Formula & Symmetry & Method & Result & experiment \\
\hline
orthorhombic Lu$_{2}$O$_{5}$C & Cmcm, #63 & r2SCAN meta-GGA & theoretical density 7.98 g/cc; E$_{hull}$ (compound itself excluded from the hull) -6 meV atom⁻¹; E$_{coh}$ per atom 6.81 eV/atom & - \\
orthorhombic GaRbCl$_{4}$ & Pnma, #62 & r2SCAN+rVV10 & mean atomic volume 29.5 Å^3/atom & volume 30.68 Å³/atom (293 K, diffraction) \\